Rh2O3(II)-type diindium trioxide, under biaxial strain of -1.5% in the (010) plane; r²SCAN (remark: without LO-TO splitting); top zone-centre optical mode 636 cm-1 [lab value: unstrained In2O3 (cubic bixbyite, Ia-3): highest zone-centre phonon 628 cm⁻¹ (powder, 300 K, Raman scattering)]
H₃SBr (#160), +3% [11̄00] uniaxial strain; HSE06+D3; length of lattice vector a 5.607 Å; ρ 2.421 g cm⁻³; average nearest-neighbor distance 1.553 Å; shortest center-to-vertex distance in the H coordination polyhedron 1.380 Å; maximum first-shell H–neighbour separation r_max 1.386 Å; average lateral strain -1.477 %
Mg2Zn3O5 (I-4m2), at 6 GPa; mBJ; computed direct gap E_g,dir 3.231 eV [lab value: Zn0.6Mg0.4O (alloy, wurtzite, P63mc): optical gap 4.35 eV (film, 298 K, direct-gap plot, excitonic edge, barrier layer, optical transmittance)]
AlInSe2 (P4/mmm); HSE06; computed band gap E_g 0.00 eV
VPd₂Zn (#123); mBEEF; electronic density of states near the Fermi level (within about 0.2 eV) 0.590 states/eV per atom; Fermi velocity averaged over the Fermi surface 4.302 10⁵ m/s
SiC2N4 (Pn-3m); r2SCAN+D4; min. optical phonon freq. at Γ (imag. as negative) -78.15 cm-1; direction-averaged optical dielectric constant 2.474; directionally averaged long-wavelength refractive index 1.573; signed birefringence (n_ε − n_ω) 0.000
CaVZnF₆ (#149), under biaxial strain of +2.4% in the (0001) plane; CAM-B3LYP; min. optical phonon freq. at Γ (imag. as negative) 122.3 cm-1
Na₂CdZn₃AlGaS₈ (#1); PBEsol; volume per atom 21.7 A^3/atom
RhPd₂Sn (#123); optB88-vdW; volume per atom 16.1 A^3/atom
Hg5Se4Te (R3m), +2.4% uniaxial strain along [0001], other dimensions held; LDA; computed band gap E_g 0.00 eV
Ba2MgCdZn2Se6 (C2/m), -0.8% biaxial strain in the (010) plane; HSE06; computed direct gap E_g,dir 2.820 eV
Ta₂VC₂Si (#107); PBEsol; formation enthalpy -0.35 eV per atom